Calculated properties

We ran MS-B86bl on VW2 in C2/m (remark: doubtful: it includes the strain energy of another functional's geometry) and found that its energy of formation is -0.12 eV per atom.
When PbLa2TiO6 in P21/c, No. 14 is calculated with DFT-r2SCAN, the energy of formation is -3.07 eV per atom.
When B2Al2NAsP2 in C2 is calculated with PET-OMat-S (machine-learned potential), the energy of formation is -0.36 eV per atom.
When Zr4Al in I4/m, No. 87 is calculated with DFT-HSE06, the energy of formation is -0.16 eV per atom.
When Ba2PbGeO6 in P21, No. 4 is calculated with DFT-PBEsol, the energy of formation is -2.00 eV per atom.
When HfTa3Ga2N2 in P3m1, No. 156 is calculated with DFT (LDA) (remark: doubtful: it includes the strain energy of another functional's geometry), the energy of formation is -0.94 eV per atom.
We ran DFT-HSE06 on NiPd2Cu3P6 in R-3, No. 148 and found that its energy of formation is -0.11 eV per atom.
When ordered In2STe1.5Se0.5 in P1, No. 1 is calculated with DFT (LDA) (remark: doubtful: it includes the strain energy of another functional's geometry), the energy of formation is -0.36 eV per atom.
When Sc2Se2O6ClF in Pm is calculated with DFT-PBEsol, the energy of formation is -2.11 eV per atom.
When TiVWN3 in P-6 is calculated with DFT-PBEsol, the energy of formation is -1.26 eV per atom.
When Pb6STe5 in P-3m1, No. 164 is calculated with DFT-r2SCAN, the energy of formation is -0.53 eV per atom.
When GeSb2SeTe3 in R3m, No. 160 is calculated with rVV10, the energy of formation is -0.14 eV per atom.
When Nb3Ru4Cu in I4/mmm is calculated with vdW-DF-cx (remark: doubtful: it includes the strain energy of another functional's geometry), the energy of formation is -0.21 eV per atom.
We ran SOGGA on LuSeF in P4/nmm, No. 129 (remark: doubtful: it includes the strain energy of another functional's geometry) and found that its energy of formation is -2.74 eV per atom.
When ZrTi2TaN4 in P2/m, No. 10 is calculated with OFR2 (remark: doubtful: it includes the strain energy of another functional's geometry), the energy of formation is -1.74 eV per atom.
We ran MACE-MPA-0 (machine-learned potential) on Cd2Mg3ZnTe6 in P1, No. 1 and found that its energy of formation is -0.69 eV per atom.
When Rb2PdF2Cl2 in Pmm2, No. 25 is calculated with DFT-r2SCAN, the energy of formation is -2.00 eV per atom.
When CuAgAl2Se4 in I-4 is calculated with DFT-r2SCAN, the energy of formation is -0.74 eV per atom.
We ran r²SCAN+rVV10 on CoFe8 in I4/mmm, No. 139 and found that its energy of formation is 0.68 eV per atom.
We ran MACE-MPA-0 (machine-learned potential) on B2 IrAl in Pm-3m and found that its energy of formation is -0.96 eV per atom. In experiments on it, the formation enthalpy is -185.5 kJ/mol (powder, direct synthesis calorimetry).
When K2NiBr5 in I4mm, No. 107 is calculated with DFT-PBEsol, the energy of formation is -1.15 eV per atom.
We ran vdW-DF3-opt2 on Ir3Si in I4/mcm, No. 140 and found that its energy of formation is -0.36 eV per atom. When it is measured, the formation enthalpy is -36.7 kcal/mol (298 K).
When YAg3Ge in P4mm, No. 99 is calculated with r²SCAN+SOC, the energy of formation is -0.25 eV per atom.
We ran MACE-MPA-0 (machine-learned potential) on Ba2SrRuS6 in R-3, No. 148 (remark: not the ground state) and found that its energy of formation is -1.12 eV per atom.
We ran r²SCAN+D3(BJ) on InGaSe2Te in Cm, No. 8 and found that its energy of formation is -0.54 eV per atom.
When BaB2SiTe6 in P1, No. 1 is calculated with DFT-r2SCAN, the energy of formation is -0.34 eV per atom.
We ran DFT-HSE06 on Cu2GaSi in P4/mmm, No. 123 (remark: doubtful: it includes the strain energy of another functional's geometry) and found that its energy of formation is 0.11 eV per atom.
When Y2PdCd in P4/mmm, No. 123 is calculated with DFT (LDA), the energy of formation is -0.65 eV per atom.
When LaTaN2O in Pmc21, No. 26 is calculated with MACE-MPA-0 (machine-learned potential), the energy of formation is -2.09 eV per atom.
When Ca3SeC3 in P-6m2, No. 187 is calculated with DFT-HSE06, the energy of formation is -0.66 eV per atom.
When Y2Ni2Si in Immm, No. 71 is calculated with DFT (LDA) (remark: doubtful: it includes the strain energy of another functional's geometry), the energy of formation is -0.66 eV per atom.
We ran vdW-DF3-opt1 on TiRuAl2 in F-43m, No. 216 and found that its energy of formation is -0.56 eV per atom.